With DFT (PBEsol), we obtain for tungsten trioxide [P6/m] a computed smallest direct gap of 2.22 eV. As measured, WO3 (P21/c) has a smallest direct gap of 3.5 eV (direct optical gap, photoelectrochemical).
With HSE06 hybrid DFT, we obtain for ordered BeSe0.5S0.5 [Pmn21] a computed smallest direct gap of 4.29 eV, a theoretical density of 3.42 g/cm^3 and an energy relative to the most stable decomposition products of 23 meV/atom.
Calculations on HfO2 [C2/m] with HSE06 hybrid DFT yield a computed smallest direct gap of 6.90 eV. Experimentally, HfO2 (monoclinic, P21/c) has a smallest direct gap of 5.61 eV (powder, 300 K, diffuse reflectance).
Calculations on KSr2Y2Ge2O8(AsO4) [I41/acd] with HSE06 hybrid DFT yield a computed smallest direct gap of 4.99 eV, a computed band gap in the presence of spin-orbit coupling of 4.98 eV, a theoretical density of 4.67 g/cm^3 and an energy relative to the most stable decomposition products of 21 meV/atom.